Calculated properties

Formula, Symmetry, Case, measured, Functional, Remark, Result
YbC6, P63/mmc, under biaxial strain of -2.25% in the (0001) plane, "unstrained YbC6 (P63/mmc): band gap 0 eV (a metal, no gap)", PBE+D4, 4f levels left out, calculated bandgap energy 0.00 eV
TaNb2CN2, C2/m, -, -, DFT (PBE), -, a-axis length 16.42 angstrom; cell parameter along the b axis 3.134 angstrom; unit-cell parameter c 5.420 angstrom; crystallographic density Dx 10.26 g cm⁻³; average nearest-neighbor distance ⟨dNN⟩ 2.207 angstrom; β (conventional cell) 109.3 degrees
TmEuHg2Sn, P42/mnm, -, -, PBE+U, -, volume per atom 27.7 Å3/atom
V2CrO3F6, Cc, -, -, PBE+U, -, enthalpy of formation -2.78 eV/atom
ordered Mg0.5Zn0.5SnO2, P4/nmm, -, -, HSEsol, -, calculated bandgap energy 2.13 eV
CuV2Se4, Fd-3m, constrained to the CuCr2Se4 lattice, -, DFT (LDA), -, max. atomic spin moment ms 1.280 Bohr magnetons
ordered Ge0.5Si0.5O2, Fmmm, -, -, DFT (PBE), -, longest O bond length in the first coordination shell 1.752 angstrom
Ga2AlPAs2, P3m1, -2.4% uniaxial strain along [0001], -, MACE-MPA-0 (machine-learned potential), -, total energy per atom referenced to zero strain 5.136 meV/atom; uniaxial tensile stress (negative in compression) -3.032 GPa
TiWO5, Amm2, under biaxial strain of +1.2% in the (010) plane, -, PET-OMAD-S (machine-learned potential), -, total energy per atom referenced to zero strain 4.860 meV/atom; mean in-plane normal stress in the tension-positive convention 5.043 GPa
AuIn2Sn2Sb, R3m, "+2.4% biaxial strain in the (0001) plane, other dimensions held", -, DFT (r2SCAN), doubtful, total energy per atom referenced to zero strain 7.867 meV/atom
Mg2ZnO3, P-3m1, -0.5% uniaxial strain parallel to [0001], -, PET-OMat-S (machine-learned potential), -, volume per atom 9.8 Å3/atom
thorium diantimonide (ThSb2), P4/nmm, under biaxial strain of -0.75% in the (110) plane, -, PET-OMat-S (machine-learned potential), -, total energy per atom referenced to zero strain 1.772 meV/atom; mean in-plane normal stress in the tension-positive convention -1.255 GPa
Tl2MnCoI6, P-3m1, -, -, DFT (PBE), -, enthalpy of formation -0.46 eV/atom
rutile-type chromium dioxide, -, "+1.5% strain along the [001] axis, no transverse cell relaxation", unstrained CrO2 (P42/mnm): saturation moment per atom 0.677 μB (0 K), PBEsol+U, -, magnetic moment per atom 0.67 Bohr magnetons per atom
lead metastannate (PbSnO3), P4mm, -, "PbSnO3 (Fd-3m): band gap 2.8 eV (powder, UV-vis diffuse reflectance)", GLLB-SC, -, calculated minimum direct energy gap 3.683 eV
ordered In0.5Ga0.5As0.5Sb0.5, R3m, -, -, PET-OMat-S (machine-learned potential), -, frequency of the lowest Γ-point optical mode (negative values denote imaginary frequencies) 40.89 cm-1
Zr5CuPb3, P63/mcm, under biaxial strain of +1% in the (0001) plane, -, DFT (PBE), -, density of states N(E) averaged over approximately EF ± 0.4 eV 0.793 states/eV per atom; total energy per atom referenced to zero strain 3.210 meV/atom; mean in-plane normal stress in the tension-positive convention 2.217 GPa
Cs2MnS2, Ibam, "+1.5% strain along the [001] axis, no transverse cell relaxation", -, WC, -, magnetic moment per atom 1.00 Bohr magnetons per atom
ZrSnSe4, -, "2D sheet, +4.8% in-plane uniaxial strain perpendicular to the shortest lattice vector, other dimensions fixed", -, DFT (PBE), -, density of states N(E) averaged over approximately EF ± 0.2 eV 0.193 states/eV per atom
HfNbTi2O8, Cmm2, under +3% shear between [100] and [001], -, WC, -, max. atomic spin moment ms 0.210 Bohr magnetons
ordered GaTe0.5Se0.5, R3m, -, -, PBE+D3(BJ), -, volume per atom 27.1 Å3/atom
ScSi2VO8, I-4m2, -, -, SevenNet-l3i5 (machine-learned potential), -, frequency of the lowest Γ-point optical mode (negative values denote imaginary frequencies) -137.7 cm-1
CuNi3Zn4, I4/mmm, -, -, DFT (PBEsol), -, density of states N(E) averaged over approximately EF ± 0.2 eV 0.366 states/eV per atom
Sr2HfTiO6, P4/mmm, at 12 GPa, -, DFT (PBEsol), -, volume per atom 12.1 Å3/atom
ordered K0.5Rb0.5SnI3, P4/mmm, -, -, DFT (PBE), -, me* 0.09 m_0
AuAg3, Pmmn, -, -, DFT (PBEsol), -, longest Ag bond length in the first coordination shell 2.885 angstrom
InB4N5, R3m, -, -, DFT (r2SCAN), doubtful: a label or description may not fit the structure that was computed, average of the 4 shortest interatomic distances from the In site 2.530 angstrom
HfZr5N6, C2/m, "+1.5% strain along the [010] axis, no transverse cell relaxation", -, CHGNet 0.3.0 (machine-learned potential), -, total energy per atom referenced to zero strain 2.183 meV/atom; uniaxial tensile stress (negative in compression) 3.922 GPa
La2Mn2O3Se2, I4/mmm, -, -, DFT (PBEsol), -, magnetic moment per atom 0.00 Bohr magnetons per atom
Ni2AlO4, Fd-3m, -, -, DFT (PBEsol), -, enthalpy of formation -1.52 eV/atom
Ti8Mo4CN3, P-3m1, -, -, DFT (PBEsol), -, density of states N(E) averaged over approximately EF ± 0.4 eV 0.868 states/eV per atom
In5AlP6, Cm, "-3% strain along the [001] axis, no transverse cell relaxation", -, HSE06@PBE, -, calculated minimum direct energy gap 1.754 eV